Computed values

TaYSr2O6 [P2_1/c] was studied in BLYP, where its unit-cell edge length a equals 5.890 angstrom, its b equals 5.984 angstrom, its unit-cell parameter c equals 10.225 angstrom and its β angle equals 124.99 degrees.
antifluorite K2Se [Fm-3m] was studied in r2SCAN-L, where its unit-cell edge length a equals 7.633 angstrom. Experiment gives K2Se (Fm-3m) a = 7.68 Å (fluorite, X-ray diffraction).
AlCr2C MAX phase [P6_3/mmc] was studied in DFT-r2SCAN, where its unit-cell edge length a equals 2.852 angstrom and its unit-cell parameter c equals 12.795 angstrom. Measurements on it find a = 2.862, c = 12.832 Å (AlCr2C type).
Within revPBE+D3, GaY [Cmcm] is found to have a unit-cell edge length a of 4.274 angstrom, a b of 10.771 angstrom and a unit-cell parameter c of 4.016 angstrom. When GaY (Cmcm) is measured, a = 4.302, b = 10.86, c = 4.073 Å (on the paper's own axes).
Heusler AlHfNi2 [Fm-3m] was studied in r2SCAN-L, where its unit-cell edge length a equals 6.062 angstrom. In the lab, it shows a = 6.081 Å (Cu2MnAl type).
EuVO4 [I41/amd] was studied in r2SCAN0, where its unit-cell edge length a equals 7.208 angstrom and its unit-cell parameter c equals 6.331 angstrom. In experiments on it, a = 7.21, c = 6.36 Å (powder XRD).
alpha-Sn2Hg3K2S8 was studied in DFT-PBE, where its unit-cell edge length a equals 20.033 angstrom, its b equals 10.072 angstrom and its unit-cell parameter c equals 8.913 angstrom. In experiments on Sn2Hg3K2S8 (Aea2), a = 19.563, b = 9.853, c = 8.467 Å (single crystal, single-crystal X-ray diffraction, on the paper's own axes).
Within HSEsol, CdI2-type GeI2 [P-3m1] is found to have a unit-cell edge length a of 4.205 angstrom and a unit-cell parameter c of 6.953 angstrom. Experiment gives it a = 4.249, c = 6.833 Å (hexagonal, single crystal).
Sr2Si5N8 [Pmn2_1] was studied in vdW-DF3-opt2, where its unit-cell edge length a equals 5.720 angstrom, its b equals 6.835 angstrom and its unit-cell parameter c equals 9.361 angstrom.
KSb5S8 [Pc] was studied in HSE06+D3, where its unit-cell edge length a equals 8.000 angstrom, its b equals 19.044 angstrom, its unit-cell parameter c equals 11.711 angstrom and its β angle equals 130.83 degrees.
Within r2SCAN+D3, alpha-quartz GeO2 is found to have a unit-cell edge length a of 4.946 angstrom and a unit-cell parameter c of 5.656 angstrom. When it is measured, a = 4.987, c = 5.652 Å (diffraction).
Within r2SCAN+D4, Mn2Ti Laves phase is found to have a unit-cell edge length a of 4.965 angstrom and a unit-cell parameter c of 7.881 angstrom. Measurements on it find a = 4.81, c = 7.88 Å (MgZn2 type (C14)).
ZnAs2 [P21/c] was studied in DFT-r2SCAN, where its unit-cell edge length a equals 9.274 angstrom, its b equals 7.690 angstrom, its unit-cell parameter c equals 8.015 angstrom and its β angle equals 102.48 degrees. Experiment gives it a = 9.287, b = 7.691, c = 8.01 Å (X-ray diffraction, on the paper's own axes).
Within DFT-PBE, Cs3As [P6_3cm] is found to have a unit-cell edge length a of 11.067 angstrom and a unit-cell parameter c of 11.411 angstrom. Measurements on Cs3As (P63cm) find a = 10.783, c = 11.147 Å (293 K, diffraction).
ZrSi2 [Cmcm] was studied in DFT-PBE, where its unit-cell edge length a equals 3.703 angstrom, its b equals 14.795 angstrom and its unit-cell parameter c equals 3.679 angstrom. When it is measured, a = 3.698, b = 14.761, c = 3.665 Å (X-ray powder diffraction, on the paper's own axes).
Within revPBE+D3, Rb2Zn3Se4O12 [P2_1/c] is found to have a unit-cell edge length a of 14.228 angstrom, a b of 7.184 angstrom, a unit-cell parameter c of 14.584 angstrom and a β angle of 93.72 degrees.